First-principles data

Compound, Symmetry, Case, Method, Remark, Result, expt.
calcium cadmium phosphide (CaCd2P2), P-3m1, -, ensemble Monte Carlo (on r²SCAN's valleys corrected by HSE06), -, "600 K electron velocity roll-off from the peak field E_p to 2E_p 6 %; peak electron drift velocity at 600 K 0.827 10⁷ cm/s; electric field to reach 90% of the maximum electron drift velocity at 600 K 39 kV/cm; electron drift mobility in the field direction from Monte Carlo simulation at 600 K 300 cm²/(V s); mean electron energy ⟨E⟩ (F = 100 kV/cm, T = 600 K) 0.356 eV; electron ⟨v⟩ over the first 50 nm travelled at F = 100 kV/cm and T = 600 K 1.09 10⁷ cm/s", -
Sr2Al6O11, Pnnm, -, r²SCAN0, -, high-frequency dielectric constant ε_∞ 2.73; frequency of the lowest Γ-point optical mode 52 cm-1; maximum phonon frequency ω_max at Γ (with NAC) 993 cm-1, -
monoclinic hafnium molybdate, C2/c, -, r²SCANh, -, volume per atom 13 Å³/atom, -
fluorite hafnium dioxide, -, -, r2SCAN, -, heat of formation -3.7 eV/atom, "HfO2 (monoclinic, P21/c): formation enthalpy -1144 kJ/mol, or -3.953 eV/atom"
Ca2V2O7 (calcium pyrovanadate), P-1, -, GW (G0W0 from r²SCAN), -, computed E_g 5.2 eV, "band gap 2.67 eV (powder, UV-visible absorption edge)"
actinium hafnium nitride (AcHf2N3), Immm, -, r2SCAN, -, bulk modulus B 188 GPa, -
α-quartz-type gallium orthoarsenate, P3121, -, "a photodiode's simulation (drift-diffusion, with HSE06's gap and AMSET on r²SCAN's bands)", -, PD bandwidth 11.56 GHz; product of 3 dB bandwidth and QE 11.56 GHz; saturation photocurrent per unit area 1062.7 A/cm²; QE at 193 nm 100 %, -
YSb3Se6, P21/m, -, r²SCAN+rVV10, -, volumetric mass density 5.73 g/cm³; formation energy with respect to competing phases 46 meV/atom; crystal binding energy relative to isolated atoms 3.61 eV/atom, -
Cd3PI3, Pm, -, r²SCANh, -, heat of formation -0.6 eV/atom, -
strontium magnesium chromium fluoride (SrMgCrF7), P21/c, -, r²SCAN+U, the magnetic order is undecided, magnetic moment per atom 0.3 μB/atom, -
zinc indium tin phosphide (ZnIn2SnP4), I-4, -, evGW0 from r²SCAN, -, evGW0 direct band gap 1.59 eV, -
V3Co intermetallic, Pm-3n, "(310) slab, non-spin-polarized", r2SCAN, -, γ_surf 3.3 J/m², -
scheelite-type sodium technetate(VII), -, -, r2SCAN, -, volume per atom 14 Å³/atom, -
calcium nickel silicide (CaNi6Si4), P-6m2, -, r2SCAN, -, volumetric mass density 6.11 g/cm³; formation energy with respect to competing phases 3 meV/atom; crystal binding energy relative to isolated atoms 5.01 eV/atom; DOS at E_F 0.45 per eV per atom, -
magnesium manganese oxide (MgMn6O12), Cc, -, r2SCAN, -, shear elastic modulus 84 GPa; E 205 GPa, -
tantalum cobalt boride (TaCoB2), Pnma, "(001) slab, non-spin-polarized", r2SCAN, -, γ_surf 3.0 J/m², -
strontium tin oxide (Sr6SnO8), Fm-3m, -, r2SCAN, -, bulk modulus B 92 GPa, -
copper gallium aluminum sulfide (Cu2GaAlS4), I-4, (100) slab, r²SCAN+rVV10, -, γ_surf 1.2 J/m², -
Sr2CaO3, P-3m1, -, r2SCAN, -, bulk modulus B 100 GPa, -
calcium cadmium telluride (Ca3CdTe4), P-43m, -, DD-r²SCANH with spin-orbit coupling, -, computed E_g 3.2 eV, -
Y6MnTe2, P-62m, -, r2SCAN, -, volumetric mass density 5.58 g/cm³; formation energy with respect to competing phases 7 meV/atom; crystal binding energy relative to isolated atoms 4.32 eV/atom; DOS at E_F 0.55 per eV per atom, -
Si2BP, I-42d, -, Boltzmann equation in r²SCAN, -, ratio of coherence conductivity κ_c to total lattice thermal conductivity κ_L at 300 K (BTE with the r2SCAN functional) 0.00 %; anisotropy factor κ_lat(max)/κ_lat(min) at T = 300 K from the BTE with the r2SCAN meta-GGA 1.02; minimum over directions of the lattice thermal conductivity κ_l at 300 K from r2SCAN Boltzmann transport 161.65 W/mK; r2SCAN Boltzmann-equation mean phonon linewidth relative to frequency at 300 K 0.20 %; r²SCAN-calculated mean κ_ph at 300 K 162.63 W/mK, -
LiNbO3-type lithium metatantalate, -, -, "r²SCAN, on the structure from r²SCAN", -, ε_∞ (r2SCAN) 4.62, "electronic permittivity 4.497 (single crystal, in the basal plane, 300 K, polarized infrared reflectivity)"
barium yttrium bismuth oxide (Ba2YBiO6), R-3, -, DD-r²SCANH with spin-orbit coupling, -, computed E_g 4.7 eV, -
In5PbSb3Te, P1, -, Boltzmann equation in r²SCAN+rVV10, "without scattering by electrons; metallic, and in good metals electrons carry most of the heat; the lattice part leaves out scattering by electrons, so may be too high", anisotropy factor κ_lat(max)/κ_lat(min) at T = 300 K from the BTE with the r2SCAN meta-GGA 1.06; minimum over directions of the lattice thermal conductivity κ_l at 300 K from r2SCAN Boltzmann transport 2.93 W/mK; BTE-calculated mean phonon thermal conductivity κ_ph at 300 K using the r²SCAN functional 3.01 W/mK, -
Ba2InTaO6 (barium indium tantalate), Fm-3m, -, r2SCAN, -, "phonon thermal conductivity κ_ph in the direction where it is highest, from the Boltzmann equation with r2SCAN at 300 K 6.64 W/mK", -
Zn2HfO4, C2/m, -, r²SCAN0, -, high-frequency dielectric constant ε_∞ 3.46; frequency of the lowest Γ-point optical mode 82 cm-1; maximum phonon frequency ω_max at Γ (with NAC) 762 cm-1, -
In4SeS3, Pmn21, -, HSE06, -, computed smallest valence-to-conduction band separation at the same k-point 1.68 eV, -
Yb2Zn17, R-3m, -, r2SCAN, -, magnetic moment per atom 0.0 μB/atom, -
chalcopyrite zinc silicon diarsenide, -, -, Boltzmann equation in r²SCAN, -, anisotropy factor κ_lat(max)/κ_lat(min) at T = 300 K from the BTE with the r2SCAN meta-GGA 1.08; minimum over directions of the lattice thermal conductivity κ_l at 300 K from r2SCAN Boltzmann transport 20.90 W/mK; mean relative phonon linewidth at 300 K (r2SCAN) 0.5 %; BTE-calculated mean phonon thermal conductivity κ_ph at 300 K using the r²SCAN functional 22.01 W/mK, thermal conductivity 14 W/(m K) (300 K)
Mg2Ge2SbP3, C2, -, r2SCAN, -, computed smallest valence-to-conduction band separation at the same k-point 1.32 eV, -
Na4SnSe4, P-421c, -, r²SCAN+rVV10, -, heat of formation -1.1 eV/atom, -